Ca3UO6 [No. 148], neutral H in an interstitial position (H(i)), 40-atom cell, μ_i = μ_i(pure element)
functional: MACE-MPA-0 (machine-learned potential)
defect formation enthalpy ΔH_f: -0.4 eV

TaMo2B2 [No. 127]
functional: DFT-r2SCAN
volume per atom: 12 A^3/atom

Au3O4 [No. 14], Pd on the Au site (PdAu) (site 2 of 2), 1 of 12 replaced
functional: DFT-r2SCAN
lattice constant a: 3.940 angstrom
cell parameter along the b axis: 9.022 angstrom
lattice constant c: 5.649 angstrom
average bond length at the dopant site (4 nearest neighbors): 2.029 angstrom
relative variation of the volume per atom: -1.386 %

Ba2OFAt [No. 12], neutral Ba monovacancy (VBa) (5-fold site), 30 atoms/cell
functional: HLE17
remark: doubtful
total spin moment per cell: 0.000 Bohr magnetons
largest on-site spin moment: 0.719 Bohr magnetons

NaBa4CuC2O10 [No. 121], neutral native O interstitial (O(i)), 36-atom cell, μ_i = μ_i(pure element)
functional: PBEsol+D3(BJ)
remark: doubtful: it includes the strain energy of another functional's geometry
defect formation enthalpy ΔH_f: 0.7 eV

Al4GaN3As2 [No. 1]
functional: DFT-PBEsol
formation enthalpy: -0.7 eV/atom

GeI2 [No. 186]
functional: rVV10
harmonic mean of the directional hole effective masses: 1.833 m0

Y2Co3Ge [No. 194], neutral Y monovacancy (VY), 36-atom cell, μ_i = μ_i(pure element)
functional: optB86b-vdW
remark: doubtful: it includes the strain energy of another functional's geometry
defect formation enthalpy ΔH_f: 2.0 eV

Ag2PdO2(110) slab [No. 12], 11.3 Å thick
functional: DFT (LDA)
electron affinity (EA): 5.6 eV

Ta2V3Mo [No. 166], Nb on the vanadium site (Nb(V)), 1 of 12 replaced
functional: DFT-r2SCAN
remark: doubtful: the average over energy may be far from the value at the Fermi level itself, and can even change the other way
average DOS within approximately ±0.4 eV of the Fermi level: 0.652 states/eV per atom

Sc3CoIn2(110) slab [No. 123], 4.5 Å thick
functional: LDA+SOC
work function Φ: 3.9 eV

Tl2MnSnTe4 [I-42m], neutral Mn vacancy, 32-atom cell, from the pure elements
functional: N12
remark: not the ground state; doubtful: it includes the strain energy of another functional's geometry
defect formation enthalpy ΔH_f: 0.5 eV

AgCu4Bi [F-43m], Pt substituting for Ag, 1 in 4
functional: DFT-PBEsol
remark: doubtful
ΔE_sub: -0.2 eV

Li2TeI6 [No. 148]
functional: PBEsol+D3(BJ)
remark: doubtful
harmonic mean of the directional hole effective masses: 1.574 m0

Ra3Mg2Sb4 [No. 12], Sn on the Sb site (SnSb) (3-fold site), 1 of 16 replaced
functional: DFT-PBEsol
ΔE_sub: 1.4 eV

SrH2PbO2Br2(010) slab [No. 8], 10.1 Å thick
functional: DFT (LDA)
remark: doubtful: it includes the strain energy of another functional's geometry
γ_surf: 0.5 J m⁻²

V3W5 [P4/mmm], (110) surface, 8.7 Å film
functional: MACE-MPA-0 (machine-learned potential)
γ_surf: 3.1 J m⁻²

V2RhC [R3m]
functional: MACE-MPA-0 (machine-learned potential)
formation enthalpy: -0.5 eV/atom

Ca2Co4Ga5Ge [No. 8], near pair
functional: DFT-HSE06
remark: doubtful: it includes the strain energy of another functional's geometry
defect–defect interaction energy (negative if attractive): -0.052 eV

SrCuSeF(100) slab [No. 129], 8.0 Å thick
functional: N12-SX
computed electronic band gap: 2.2 eV
lab value: SrCuSeF (P4/nmm): band gap 2.8 eV (film, UV-vis-NIR optical transmission)

Sc2Te3(010) slab [No. 71], 14.4 Å thick
functional: vdW-DF-cx
remark: doubtful: it includes the strain energy of another functional's geometry
γ_surf: 0.5 J m⁻²

Y2IrIn(110) slab [No. 123], 7.3 Å thick
functional: DFT-PBEsol
average DOS within approximately ±0.2 eV of the Fermi level: 0.795 states/eV per atom

MgAu3Cu [No. 15], Li on the Mg site (LiMg), 1 of 6 replaced
functional: OFR2
average DOS within approximately ±0.4 eV of the Fermi level: 0.291 states/eV per atom

chalcopyrite AgAlTe2, Pt on the Ag site (PtAg), 1 of 8 replaced
functional: optB88-vdW
remark: doubtful: the moment doesn't fit the electron count, so bands are partly filled on this k-mesh
total spin moment per cell: 0.775 Bohr magnetons
largest on-site spin moment: 0.313 Bohr magnetons